First-principles data

1. hexagonal Au-Ag compound Au2Ag7 (#189), platinum dopant on a silver site (11-fold site), sublattice concentration 1/21: optB88-vdW (remark: doubtful: it includes the strain energy of another functional's geometry) substitutional energy -0.12 eV
2. Rb2TeO2F4, (110)-oriented slab, approximately 10 Å in thickness, {10-10}-oriented in the parent hexagonal frame, cesium in place of the outermost rubidium: HISS E_vac − E_CBM 1.36 eV
3. tetragonal Y-Pd-Au-Ag compound YPdAuAg (#119), neutral yttrium monovacancy, 32-atom supercell, elemental reference states: HSE06 (remark: doubtful: it includes the strain energy of another functional's geometry) formation enthalpy 2.96 eV
4. Fe2CoSn3 (Cmmm), Ga substituting for Co, 1 in 6: r²SCAN substitutional energy 1.03 eV
5. monoclinic NaLi3H4Se4 (#3): PBEsol theoretical electronic band gap 2.62 eV
6. monoclinic W3Si5C8 (#8): AM05 average DOS within approximately ±0.4 eV of the Fermi level 0.221 states/eV per atom
7. rock-salt vanadium nitride (#225): SevenNet-l3i5 (machine-learned potential) arithmetic mean of the Voigt and Reuss shear moduli 40.35 GPa, Hill Young's modulus E_H 116.2 GPa, elastic stiffness constant C11 544.8 GPa, elastic stiffness constant C12 216.5 GPa, elastic stiffness constant C44 6.77 GPa, ν_VRH 0.441; vs expt.: shear modulus 159 GPa (isotropic average), Young's modulus 380 GPa (cubic, 298 K); VN (Fm-3m): C11 533 GPa (film, line-focus acoustic microscopy), C12 135 GPa (film, line-focus acoustic microscopy), Poisson's ratio 0.256 (film, VRH average of measured elastic constants); VN (cubic, Fm-3m): C44 138 GPa (epitaxial single-crystal film on MgO(001), 1.2 um thick, SAW velocity directional variation)
8. tetragonal Ag2InGaTe4 (silver indium gallium telluride) (#121), (100) face, 9.4 Å thick film: HSE06 theoretical electronic band gap 1.16 eV; vs expt.: AgGa0.5In0.5Te2 (alloy, I-42d): band gap 1.16 eV (film, 295 K, optical absorption edge)